{"formula": "BePdF6", "sg": "No. 148", "case": "(0001)-plane biaxial strain: -3.6%", "xc": "WC", "theoretical minimum direct energy gap [eV]": 1.613}
{"formula": "CdMn3Ru4O12", "sg": "No. 204", "xc": "PBE+U", "heat of formation [eV per atom]": -1.55}
{"formula": "rock-salt AgBr", "sg": "Fm-3m", "lab value": "electron mass 0.289 m_e", "xc": "GLLB-SC", "CBM effective mass [m₀]": 0.21}
{"formula": "WMoO6", "case": "sheet, -2% biaxial strain in its plane", "xc": "GLLB-SC", "harmonic mean of the directional hole effective masses [m₀]": 1.285}
{"formula": "K4NaCl5", "sg": "C2/m", "case": "+2% biaxial strain in the (001) plane", "xc": "SevenNet-l3i5+D3(BJ) (machine-learned potential)", "atomic volume [Å³/atom]": 29.4}
{"formula": "ordered In0.5Ga0.5S0.25Se0.75", "sg": "No. 156", "xc": "PBE+D3(BJ)", "atomic volume [Å³/atom]": 26.0}
{"formula": "ordered NbAs0.25P0.75", "sg": "No. 5", "case": "+1.6% equibiaxial strain in (001), other strain components zero", "xc": "SevenNet-0 (machine-learned potential)", "strain energy Es [meV/atom]": 9.339, "half-trace of the in-plane stress tensor (compression negative) [GPa]": 5.396}
{"formula": "CoPt2NiAl4", "sg": "No. 38", "case": "(001)-plane biaxial strain: +1.5%", "xc": "GGA-PBEsol", "cell length a [Å]": 4.331, "length of lattice vector b [Å]": 5.698, "cell parameter along the c axis [Å]": 8.553, "ρ [g/cm³]": 9.688, "mean nearest-neighbour distance [Å]": 2.509, "minimum first-shell distance around Al [Å]": 2.485}
{"formula": "ZnSnAs2", "sg": "R3m", "lab value": "ZnSnAs2 (I-42d): volume 25.04 Å³/atom (diffraction)", "xc": "PBE+D3(BJ)", "atomic volume [Å³/atom]": 25.1}
{"formula": "MoNbN2", "sg": "No. 123", "case": "using the HfNbN2 cell parameters", "xc": "RPBE", "net magnetic moment μ [μB/atom]": 0.00}
{"formula": "TaMoN2", "sg": "P63/mmc", "case": "+1.5% biaxial strain in the (10-10) plane", "xc": "r²SCAN", "cell parameter along the c axis [Å]": 11.65, "ρ [g/cm³]": 11.86, "mean nearest-neighbour distance [Å]": 2.203, "minimum first-shell distance around Mo [Å]": 2.234, "longest Mo–X distance (X = first-shell neighbor) [Å]": 2.246, "lattice strain Δd/d0 of the (10-10) planes [%]": -0.818}
{"formula": "ZnGa2Se4", "case": "freestanding sheet, using the ZnGa2S4 cell parameters", "xc": "GGA-PBEsol", "mean nearest-neighbour distance [Å]": 2.377, "vertical height h between the lowest and highest atoms [Å]": 9.791, "mean radius of the first coordination shell around the selenium site [Å]": 2.451}
{"formula": "CuPt-type In0.5Ga0.5P", "lab value": "band gap 1.85 eV (CuPt-ordered, 298 K, ordered alloy, smallest gap observed)", "xc": "HSE06@PBE", "theoretical minimum direct energy gap [eV]": 1.477}
{"formula": "Mo", "sg": "Im-3m", "lab value": "shear modulus 126.9 GPa (polycrystal, 97.3% dense, ultrasonic interferometry with X-ray diffraction to 12 GPa), Young's modulus 317 GPa (bcc, 294 K), C11 465 GPa (body-centered cubic, quoted earlier experiment), C12 176 GPa (bcc)", "xc": "GGA-PBEsol", "electronic density of states near the Fermi level (within about 0.2 eV) [states/eV per atom]": 0.621, "average Fermi velocity [10⁵ m/s]": 7.932, "Voigt–Reuss–Hill shear modulus [GPa]": 124.5, "VRH Young's modulus [GPa]": 325.2, "C11 [GPa]": 491.5, "C12 [GPa]": 173.6}
{"formula": "FeAl", "sg": "Pm-3m", "case": "+1.6% biaxial strain in the (001) plane", "lab value": "unstrained FeAl (Pm-3m): density 5.56 g/cm³", "xc": "GGA-PBE", "ρ [g/cm³]": 5.707, "mean nearest-neighbour distance [Å]": 2.502, "minimum first-shell distance around Al [Å]": 2.502, "longest Al–X distance (X = first-shell neighbor) [Å]": 2.502, "lattice strain Δd/d0 of the (001) planes [%]": -1.645}
{"formula": "Hf4Ti3N7", "sg": "No. 166", "xc": "r²SCAN", "cell length a [Å]": 3.129, "cell parameter along the c axis [Å]": 53.17, "ρ [g/cm³]": 10.56, "mean nearest-neighbour distance [Å]": 2.193, "minimum first-shell distance around Hf [Å]": 2.214, "longest Hf–X distance (X = first-shell neighbor) [Å]": 2.255}
{"formula": "MnCoPt6", "sg": "No. 123", "xc": "r²SCAN", "heat of formation [eV per atom]": -0.33}
{"formula": "rutile SnO2", "case": "-1.5% uniaxial deformation along [100]", "lab value": "unstrained SnO2 (P42/mnm): volume 11.91 Å³/atom (diffraction)", "xc": "GGA-PBE", "atomic volume [Å³/atom]": 12.8}
{"formula": "wurtzite InSb", "sg": "No. 186", "case": "+1% equibiaxial strain in (11-20), other strain components zero", "xc": "GGA-PBE", "lowest q = 0 optical phonon frequency ν_opt (minus sign if imaginary) [cm^-1]": 30.97}
{"formula": "GeCo", "sg": "No. 221", "case": "non-spin-polarized", "xc": "r²SCAN", "remark": "doubtful", "electronic density of states near the Fermi level (within about 0.4 eV) [states/eV per atom]": 1.011}
{"formula": "HfGeO4", "sg": "No. 59", "xc": "MACE-MPA-0 (machine-learned potential)", "remark": "doubtful: it relaxed to a cell whose proportions differ from the given one's by over 8%; without LO-TO splitting", "ω_max(Γ) [cm^-1]": 726}
{"formula": "TiTaAg2", "sg": "No. 10", "xc": "LDA", "atomic volume [Å³/atom]": 16.2}
{"formula": "Ge2As2Te5", "sg": "No. 164", "case": "(0001)-plane biaxial strain: -2%", "xc": "HSE06@PBE", "theoretical minimum direct energy gap [eV]": 0.613}
{"formula": "WMo6", "sg": "R-3", "xc": "EAM (force field)", "atomic volume [Å³/atom]": 15.7}
{"formula": "LiCr2InF8", "sg": "No. 97", "xc": "CHGNet 0.3.0 (machine-learned potential)", "atomic volume [Å³/atom]": 12.4}
{"formula": "NaInBr4", "sg": "No. 166", "xc": "PBE0@PBE", "theoretical bandgap energy [eV]": 2.17}
{"formula": "AgInCl4", "sg": "C2/m", "case": "+0.75% biaxial strain in the (100) plane", "xc": "HSE06", "theoretical bandgap energy [eV]": 2.67}
{"formula": "VS2", "case": "freestanding sheet, in-plane uniaxial ε = +1.5%, ⊥ shortest lattice translation", "xc": "RPBE", "net magnetic moment μ [μB/atom]": 0.32}
{"formula": "Rb2TeCl3Br3", "sg": "R3m", "case": "+4.5% uniaxial strain along [11-20], other dimensions held", "xc": "GGA-PBEsol", "remark": "doubtful", "harmonic mean of the directional hole effective masses [m₀]": 1.845}
{"formula": "NaAuF4", "sg": "I4/mcm", "xc": "PBE0@PBE", "theoretical minimum direct energy gap [eV]": 4.887}
{"formula": "bcc Co", "lab value": "Co (Fm-3m): volume 11.17 Å³/atom (diffraction)", "xc": "SevenNet-0 (machine-learned potential)", "atomic volume [Å³/atom]": 10.9}
{"formula": "rock-salt MgO", "xc": "GGA-PBEsol", "harmonic mean of the directional hole effective masses [m₀]": 0.842}